Calculations on Ni2Cu2Al in I4/mmm with PBEsol yield a net magnetic moment of 0.0 μB/atom. With r²SCAN, we obtain for potassium molybdate(VI) (K2MoO4) in C2/m a volume of 18 Å³/atom. In experiments on K2MoO4 (C2/m), the volume is 18.21 Å³/atom (diffraction).